DFT results

Q: What does r2SCAN meta-GGA give for ScTaBe2B2 [P-6m2]?
A: The bulk modulus B is 178 GPa.

Task: estimate the DFT (PBE) result for padmaite (BiPdSe).
Answer: D_calc 9.38 g/cm^3, energy relative to competing phases -5 meV atom⁻¹, cohesive energy per atom 3.32 eV per atom and total density of states (TDOS) at EF 0.43 per eV per atom
In the lab, it shows a density of 9.86 g/cm³ (padmaite).

Task: estimate the r2SCAN meta-GGA result for Cu₄LaScSi₄ [P4/mmm] (non-spin-polarized).
Answer: formation energy -0.54 eV per atom

Q: What does r2SCAN meta-GGA give for RbInH2 [Pmma]?
A: The D_calc is 3.68 g/cm^3, the energy relative to competing phases is 32 meV atom⁻¹ and the cohesive energy per atom is 2.16 eV per atom.

Q: What does HSE06 hybrid DFT give for Cd2InTaO6 [P21/c]?
A: The formation energy is -1.89 eV per atom.

Q: What does r2SCAN meta-GGA give for Cu₂Y [Imma]?
A: The atomic volume is 17.6 Å³ per atom.
Measurements on Cu2Y (Imma) find a volume of 18.07 Å³/atom (diffraction).

Task: estimate the r2SCAN meta-GGA result for Ca2WPN5 [Ima2].
Answer: magnetic moment 0.00 μ_B/atom

Q: What does r2SCAN+rVV10 give for ordered Cs₁.₂₅Rb₀.₇₅SnCl₄ [Pmc2₁]?
A: The D_calc is 3.18 g/cm^3, the energy relative to competing phases is 43 meV atom⁻¹ and the cohesive energy per atom is 3.32 eV per atom.